Calculated properties

Compound & Space group & Case & Functional & Remark & Volume [Å³/atom] & experiment \\
\hline
GaAl$_{3}$Se$_{6}$ & No. 146 & - & WC & - & 20.9 & - \\
Cd7HgS8 & Cm & -1% biaxial strain in the (010) plane & CHGNet 0.3.0+D3(BJ) (machine-learned potential) & - & 25.3 & - \\
BiNaSe$_{2}$ & No. 166 & - & PBE+D3(BJ) & - & 26.1 & - \\
W$_{4}$S$_{5}$Se$_{3}$ & No. 8 & ordered, space group Cm, 55% unlike pairs & PET-OMat-S+D3(BJ) (machine-learned potential) & - & 18.6 & - \\
AlB$_{3}$P$_{4}$ & No. 215 & uniaxial [111] strain of +3% & GFN1-xTB (tight binding) & - & 14.6 & - \\
NiCd3 & Pm-3m & - & PBE & - & 17.6 & - \\
InCuAgPd & No. 156 & - & PBEsol & - & 16.2 & - \\
W$_{2}$SSe$_{3}$ & No. 156 & - & GFN1-xTB (tight binding) & - & 18.3 & - \\
Ta$_{3}$Hf$_{2}$C$_{5}$ & No. 166 & uniaxial [1$\bar{1}$00] strain of +1% & optB88-vdW & - & 11.8 & - \\
SnAgLi$_{2}$ & No. 216 & - & PET-MAD-S 1.6 (machine-learned potential) & - & 17.5 & volume = 17.58 Å³/atom (diffraction) \\
Zn$_{2}$SSe & No. 166 & - & PBE & - & 17.9 & - \\
Nd$_{3}$CoB$_{4}$ & Immm & - & PBE & - & 16.8 & - \\
high-temperature clinoenstatite (magnesium metasilicate) & No. 15 & -3% equibiaxial strain in (001) & r2SCAN & - & 10.3 & unstrained MgSiO3 (Pbca): volume = 10.41 Å³/atom (diffraction) \\
GaInTe$_{2}$ & No. 23 & - & PET-MAD-S 1.6 (machine-learned potential) & - & 31.0 & - \\
Zn$_{2}$CdS$_{3}$ & No. 156 & +1.6% equibiaxial strain in (0001) & Stillinger-Weber (force field) & - & 21.7 & - \\
tetragonal zirconium dioxide & - & uniaxial [110] strain of -2% & rigid-ion Morse (force field) & doubtful & 10.9 & unstrained ZrO2 (P42/nmc): volume = 11.16 Å³/atom (diffraction) \\
3R-niobium disulfide & - & - & GFN1-xTB (tight binding) & - & 16.0 & - \\
Al$_{4}$CuRu & No. 123 & +1.5% equibiaxial strain in (110) & PET-OMAD-S (machine-learned potential) & - & 16.5 & - \\
SnZnCu$_{2}$S$_{3}$Se & No. 5 & - & SevenNet-l3i5+D3(BJ) (machine-learned potential) & - & 20.3 & - \\
lithium iodide (LiI) & No. 225 & -3% equibiaxial strain in (001) & PBEsol & - & 24.6 & unstrained LiI (Fm-3m): volume = 27.00 Å³/atom (diffraction) \\
aluminium phosphate (AlPO$_{4}$) & No. 186 & +2.4% equibiaxial strain in (0001) & PBE+D4 & - & 18.4 & unstrained AlPO4 (P3221): volume = 12.88 Å³/atom (298 K, diffraction) \\
Al$_{2}$Ru & No. 139 & - & PBEsol & - & 13.8 & - \\
SnGe & No. 186 & - & PBE & - & 29.8 & - \\
AlScLu$_{2}$O$_{6}$ & No. 87 & at 8 gigapascals & r2SCAN & - & 10.5 & - \\